{"compound": "rhombohedral SnZnS₂ (tin zinc sulfide)", "space_group": "R3̄m, no. 166", "method": "AM05", "harmonic mean of the directional hole effective masses [mₑ]": 0.400}
{"compound": "zinc-blende iron(II) oxide", "method": "HSE06", "remark": "not the ground state", "largest local spin magnetic moment μ_spin [μB]": 3.798, "measured": "FeO (Fm-3m): ordered moment = 4.03 μB (for Fe, for the composition Fe₀.₉₉O, at 8 K, by neutron diffraction, on a powder)"}
{"compound": "monoclinic InScAlN₃ (indium scandium aluminum nitride)", "space_group": "P2₁, no. 4", "method": "RPBE", "remark": "doubtful: it includes the strain energy of another functional's geometry", "formation energy [eV atom⁻¹]": -0.78}
{"compound": "HfC", "space_group": "R3m", "method": "PET-MAD-S 1.6 (machine-learned potential)", "cell volume per atom [Å³/atom]": 15.8}
{"compound": "cubic K₂NaAsCl₆", "space_group": "Fm3̄m, no. 225", "method": "GW (G0W0@PBE)", "calculated smallest direct gap [eV]": 5.144}
{"compound": "cubic ordered Al₀.₂₅In₀.₇₅N", "space_group": "P4̄3m, no. 215", "method": "PBEsol", "formation energy [eV atom⁻¹]": -0.36}
{"compound": "tetragonal niobium pentachloride", "space_group": "I4/m, no. 87", "method": "r2SCAN+D3(BJ)", "calculated smallest direct gap [eV]": 2.013, "measured": "NbCl5 (C2/m): band gap = 2.7 eV"}
{"compound": "rhombohedral Pd₃Au₃Sn₂ intermetallic", "space_group": "R3m, no. 160", "method": "PBE", "formation energy [eV atom⁻¹]": -0.23}
{"compound": "monoclinic Hf₂SiN₄", "space_group": "Cc, no. 9", "method": "SevenNet-0 (machine-learned potential)", "cell volume per atom [Å³/atom]": 11.8}
{"compound": "SiSn", "space_group": "P63/mmc", "method": "LDA", "DOS within ~0.2 eV of E_F [states/eV per atom]": 0.523, "average Fermi velocity [10⁵ m/s]": 9.484}
{"compound": "chalcopyrite lithium indium diselenide", "method": "PBE", "mass per unit volume [g/cc]": 4.293, "mean nearest-neighbor separation [Å]": 2.586, "cell length a [Å]": 6.040, "cell parameter along the c axis [Å]": 11.86, "avg. NN distance at the Li site (4 neighbors) [Å]": 2.572, "measured": "a = 5.807, c = 11.81 Å (powder); LiInSe2 (orthorhombic, Pna21): density = 4.47 g/cm³"}
{"compound": "willemite-II silicon nitride", "system": "pressure: 1.5 GPa", "method": "r2SCAN", "calculated band gap [eV]": 4.67, "measured": "Si3N4 (γ, spinel, Fd-3m) at ambient pressure: band gap = 5.05 eV"}
{"compound": "hexagonal ZrMoP (zirconium molybdenum phosphide)", "space_group": "P6̄2m, no. 189", "system": "+1.6% (0001) biaxial strain, out-of-plane dimension fixed", "method": "CHGNet 0.3.0 (machine-learned potential)", "total energy per atom referenced to zero strain [meV per atom]": 11.58, "avg. in-plane stress (+ = tension) [GPa]": 7.085}
{"compound": "trigonal AuIn intermetallic", "space_group": "P3m1, no. 156", "method": "PBE", "DOS within ~0.2 eV of E_F [states/eV per atom]": 0.411}
{"compound": "rhombohedral Sb₄Te₂Se", "space_group": "R3̄m, no. 166", "method": "PET-MAD-S 1.6 (machine-learned potential)", "remark": "doubtful: it relaxed to a cell whose proportions differ from the given one's by over 8%", "elastic stiffness coefficient c44 [GPa]": 13.84}
{"compound": "KBBF (KBe2BO3F2)", "space_group": "R32", "system": "-0.75% biaxial strain in the (0001) plane", "method": "LDA", "harmonic mean of the directional hole effective masses [mₑ]": 2.329}
{"compound": "Al5PAs4", "space_group": "I-4", "system": "-4.5% biaxial strain in the (001) plane", "method": "PBE", "cell volume per atom [Å³/atom]": 21.9}
{"compound": "δ3-molybdenum mononitride", "system": "biaxially strained by +0.75% in the (0001) plane", "method": "r2SCAN", "cell volume per atom [Å³/atom]": 10.2, "measured": "unstrained MoN (P63mc): volume = 10.01 Å³/atom (diffraction)"}
{"compound": "CsCoZn3F9", "space_group": "P-6c2", "method": "r2SCAN", "largest local spin magnetic moment μ_spin [μB]": 2.770}
{"compound": "C14 NbCo₂", "method": "PBEsol", "total magnetic moment per atom [μB per atom]": 0.26}
{"compound": "ThGa2C", "space_group": "R-3m", "method": "PBEsol", "cell volume per atom [Å³/atom]": 18.6}
{"compound": "tetragonal Ti₂TaRu₃ intermetallic", "space_group": "P4/mmm, no. 123", "method": "LDA", "cell length a [Å]": 3.046, "cell parameter along the c axis [Å]": 9.226, "mass per unit volume [g/cc]": 11.25, "mean nearest-neighbor separation [Å]": 2.635}
{"compound": "Ru11Mo", "space_group": "Pmm2", "method": "rVV10", "cell volume per atom [Å³/atom]": 14.3}
{"compound": "monoclinic ordered Zr₀.₂₅Ti₀.₇₅O₂", "space_group": "P2, no. 3", "method": "rigid-ion Morse (force field)", "cell volume per atom [Å³/atom]": 10.9}
{"compound": "A-type neodymium oxide", "method": "rigid-ion Morse (force field)", "cell volume per atom [Å³/atom]": 15.7, "measured": "Nd2O3 (P321): volume = 15.35 Å³/atom (diffraction)"}
{"compound": "tetragonal HgPbTe₂ (mercury lead telluride)", "space_group": "P4/mmm, no. 123", "method": "PBEsol", "cell volume per atom [Å³/atom]": 30.3}
{"compound": "CaZrGa2Pb2", "space_group": "Amm2", "method": "r2SCAN", "calculated band gap [eV]": 0.00}
{"compound": "monoclinic ordered Ga₀.₅In₁.₅O₃", "space_group": "Pm, no. 6", "system": "uniaxial ε_[100] = +3%, ε_⊥ = 0", "method": "PBEsol", "electron band mass [mₑ]": 0.14}
{"compound": "InBN2", "space_group": "R3m", "method": "PBE", "remark": "doubtful", "orientationally averaged electronic relative permittivity ε_r,∞": 8.314}
{"compound": "4H-SiC", "space_group": "P63mc", "system": "+1.5% biaxial strain in the (0001) plane", "method": "RPBE", "calculated band gap [eV]": 2.19, "measured": "unstrained SiC (4H, P63mc): band gap = 3.26 eV (below 5 K)"}
{"compound": "tetragonal Ca₂TiSnO₆ (calcium titanium tin oxide)", "space_group": "P4/mmm, no. 123", "method": "PET-OMat-S (machine-learned potential)", "lowest zone-center optical phonon frequency (negative if imaginary) [cm^-1]": -169.8}
{"compound": "rhombohedral WSSe", "space_group": "R3m, no. 160", "system": "biaxially strained by +1.5% in the (0001) plane", "method": "GFN1-xTB (tight binding)", "total energy per atom referenced to zero strain [meV per atom]": 5.374, "avg. in-plane stress (+ = tension) [GPa]": 3.200}